Formula & Space group & Case & Functional & Remark & V/N [Å³/atom] & experimental value \\
\hline
zinc selenide & No. 225 & - & r2SCAN & - & 18.8 & ZnSe (F-43m): volume 22.55 Å³/atom (diffraction) \\
AuPAs & No. 198 & - & r2SCAN & - & 19.0 & - \\
TiW2NiSi4 & No. 6 & - & r2SCAN+rVV10 & - & 13.6 & - \\
RbVOI4 & No. 12 & - & rev-vdW-DF2 & doubtful & 31.6 & - \\
MgScGa6 & No. 123 & - & PBEsol & - & 17.1 & - \\
WFe3Ni4 & No. 139 & - & SevenNet-l3i5 (machine-learned potential) & - & 11.7 & - \\
sudburyite (palladium antimonide) & No. 194 & - & LAK & - & 22.3 & volume 20.10 Å³/atom (diffraction) \\
Cr3FeCo4 & I4/mmm & - & PBEsol & doubtful & 10.4 & - \\
ZrPdAuTl & No. 216 & - & r2SCAN & - & 19.1 & - \\
Ag2ZnGeSe4 & No. 121 & - & PBEsol & - & 24.2 & - \\
InGaPSb & P3m1 & - & PBEsol & - & 26.9 & - \\
Li2SnTe3 & Imm2 & - & SCAN0 & - & 32.1 & - \\
Bi2STe2 & No. 10 & - & r2SCAN+D3(BJ) & - & 32.1 & Bi2STe2 (R-3m): volume 32.29 Å³/atom (diffraction) \\
CuTiNS & No. 166 & under 16 GPa & PBEsol & - & 11.4 & - \\
gallium nitride & No. 136 & - & r2SCAN & - & 12.0 & GaN (P63mc): volume 11.52 Å³/atom (diffraction) \\
Ba2Mo2NO5 & No. 123 & - & MACE-MPA-0 (machine-learned potential) & - & 14.2 & - \\